| Crystal | Symmetry | System | Method | Remark | Result | measured |
|---|---|---|---|---|---|---|
| ordered AlAs0.5P0.5 | No. 156 | - | HSE06 | - | calculated smallest direct gap 2.642 eV | - |
| CsCu2Br3 | No. 63 | (001) biaxial strain, ε∥ = -3.6%, ε⊥ = 0 | PBE | - | calculated smallest direct gap 1.761 eV | unstrained CsCu2Br3 (Cmcm): optical gap 3.89 eV (powder, photoluminescence excitation peak at room temperature) |
| KCoSe2 | C2/c | - | PBEsol | not the ground state; doubtful | net moment 0.00 μB per atom | - |
| YGa2AlN4 | No. 111 | - | SevenNet-l3i5 (machine-learned potential) | - | volume 13.2 Å³ per atom | - |
| iron trigallide (FeGa3) | No. 136 | (001) biaxial strain, ε∥ = +2.4%, ε⊥ = 0 | PBEsol | - | hole mass (harmonic mean over directions) 1.201 m_e; energy relative to the unstrained cell 15.11 meV/atom; mean in-plane stress, positive in tension 6.184 GPa | - |
| aluminium nitride (AlN) | - | (10-10) biaxial strain, ε = +0.5% | revPBE+D3(BJ) | - | calculated band gap 4.57 eV | unstrained AlN (wurtzite, P63mc): band gap 6.2 eV (300 K, direct) |
| Cs6ZnSnS6 | No. 8 | - | PBEsol | - | mean electron mass 0.42 electron masses | - |
| cubic ZrO2 | Fm-3m | at 8 GPa | PET-OMAD-S (machine-learned potential) | - | volume 10.5 Å³ per atom | ZrO2 (Fm-3m) at ambient pressure: volume 10.99 Å³/atom (diffraction) |